Simulation summary

Ti₄VSn₃ in I4/mmm / optB88-vdW / net magnetic moment 0.03 μB/atom
Heusler MnCo₂Si, (111) biaxial strain, ε = +1% / DFT-LDA (remark: doubtful: the smearing may have much effect on the result) / net magnetic moment 1.25 μB/atom; vs expt.: unstrained MnCo2Si (L2_1 full Heusler, Fm-3m): saturation moment per atom 1.275 μB
CoPt₄Zn in P4/mmm / SCAN+rVV10 / net magnetic moment 0.46 μB/atom
Fe₇Pb in I4/mmm / SCAN / net magnetic moment 2.31 μB/atom
Ca₂RuTaO₆ in C2/m / r2SCAN meta-GGA / net magnetic moment 0.10 μB/atom
MnAuIn in I4mm / DFT (PBEsol) / net magnetic moment 1.20 μB/atom
Fe₅CoPd₂Ni₂ in P4/mmm / HSE06 hybrid DFT (remark: doubtful: it relaxed to a cell whose proportions differ from the given one's by over 8%) / net magnetic moment 2.07 μB/atom
Cs₂CaMn₂Te₄ in C2/m, (010) biaxial strain, ε = +2.4% / r2SCAN meta-GGA / net magnetic moment 0.00 μB/atom
chi-WCo₃, (0001) biaxial strain, ε = -1.2% / r2SCAN meta-GGA / net magnetic moment 0.45 μB/atom
CaMnCl₆ in R3̄ / DFT-LDA / net magnetic moment 0.38 μB/atom
Co₃InSn₂ in P4mm / DFT-LDA / net magnetic moment 0.58 μB/atom
Ca₂Fe₂Ga₂C in C2/m / DFT (PBEsol) / net magnetic moment 0.08 μB/atom
L12 VPd₃, uniaxial [001] strain of +4.5%, laterally clamped / r2SCAN+SOC (remark: doubtful: the cells may be in different spin or electronic states, so their differences needn't come from the stated change) / net magnetic moment 0.37 μB/atom
HMnOI in Pmc2₁, -3% biaxial strain in (010), no Poisson relaxation / r2SCAN meta-GGA / net magnetic moment 0.00 μB/atom
CsNaLiNiO₂ in I4̄m2 / HSE06 hybrid DFT / net magnetic moment 0.17 μB/atom
CrCu₄Rh₂Pd in P4̄m2 / r2SCAN meta-GGA / net magnetic moment 0.29 μB/atom
MnFeCo2Pd6 in P21/m, on the lattice of MnFeCo2Ni6 / HISS / net magnetic moment 1.31 μB/atom
Ni₃Co₄Ga in P4/mmm / r2SCAN meta-GGA / net magnetic moment 1.10 μB/atom
W₂Fe₃As in P6₃/mmc, 120° spin configuration / DFT (PBEsol) / net magnetic moment 0.00 μB/atom
Fe₂Si in P6̄2m, at 1.5 gigapascals / WC / net magnetic moment 1.23 μB/atom
AlB2-type CrB₂ / BEEF-vdW / net magnetic moment 0.43 μB/atom
NpSn₃ in Pm3̄m, +4.5% biaxial strain in (001), no Poisson relaxation / DFT (PBEsol) / net magnetic moment 0.00 μB/atom
K₆Fe₂O₅ in Cm, uniaxially strained by +1.6% along [001] / HSE06 hybrid DFT / net magnetic moment 0.00 μB/atom
Co₂Au₃In₂Bi in Pmm2 / DFT (PBEsol) / net magnetic moment 0.37 μB/atom